Simulation summary

Formula & Space group & System & Functional & Remark & Result & measured \\
\hline
Sr2RuNbO6 & I4/m & -1.5% biaxial strain in the (001) plane & GGA-PBE & - & volume 12.6 Å^3/atom & - \\
Mg2Zn3O5 & R-3m & at 9 GPa & GGA-PBE & - & relative volume change -4.911 % & - \\
Co & Fm-3m & - & GGA-PBE & - & theoretical density 8.943 g/cc; mean distance to the closest neighbouring atom 2.492 Å; lattice parameter a 3.524 Å; mean distance between the cobalt site and the 12 closest atoms 2.492 Å & density = 8.8 g/cm³ (fcc, 298 K), a = 3.55 Å (β, fcc) \\
SnGe3Cl8 & P-6m2 & - & GGA-PBE & - & electron effective mass 1.79 m_0 & - \\
Pb2Cd2S3Se & P3m1 & - & HSE06@PBE & - & calculated band gap 1.87 eV & - \\
Bi3SbS3Te3 & R3m & +1% uniaxial strain along [1-100] & PBE+D3(BJ) & - & mean ε_trans -0.340 % & - \\
In2Ga2SSe3 & P3m1 & - & SCAN & doubtful: it includes the strain energy of another functional's geometry & formation energy per atom -0.61 eV per atom & - \\
rock-salt BaSe & Fm-3m & +2.4% uniaxial strain along [111] & PBE0 & - & calculated band gap 3.48 eV & unstrained BaSe (Fm-3m): band gap = 3.6 eV \\
wurtzite BeO & P6_3mc & +3% uniaxial strain along [0001], other dimensions held & GGA-PBE & - & average electronic part of the relative permittivity 3.108 & unstrained BeO (wurtzite, P63mc): electronic permittivity = 2.95 \\
La2CoO4 & I4/mmm & - & GGA-PBEsol & - & theoretical density 7.407 g/cc; mean distance to the closest neighbouring atom 2.121 Å; lattice parameter a 3.767 Å; c-axis lattice parameter 12.66 Å; mean distance between the cobalt site and the 4 closest atoms 1.883 Å & - \\
Pb2HfNbO6 & P4mm & - & GGA-PBEsol & - & formation energy per atom -2.34 eV per atom & - \\
SnPb4SSe4 & I4mm & - & rev-vdW-DF2 & - & lattice parameter a 4.315 Å; c-axis lattice parameter 30.50 Å; theoretical density 7.574 g/cc; mean distance to the closest neighbouring atom 3.016 Å; d_min(Pb–first shell) 2.957 Å; first-shell Pb bond distance (max.) 3.169 Å & - \\
Zn2SSe & R3m & +1.2% uniaxial strain along [0001] & GGA-PBEsol & - & total (electronic + ionic) dielectric constant 9.8 & - \\
BaPbSn2O6 & I-42m & on the lattice of SrPbSn2O6 & GGA-PBE & - & mean distance to the closest neighbouring atom 2.197 Å; mean distance between the barium site and the 8 closest atoms 2.816 Å & - \\
Mg5ZnO6 & C2/m & -3.6% uniaxial strain along [100], other dimensions held & LDA & - & calculated band gap 4.02 eV & - \\
ScAlN2 & P3m1 & - & rSCAN & - & volume 12.3 Å^3/atom & - \\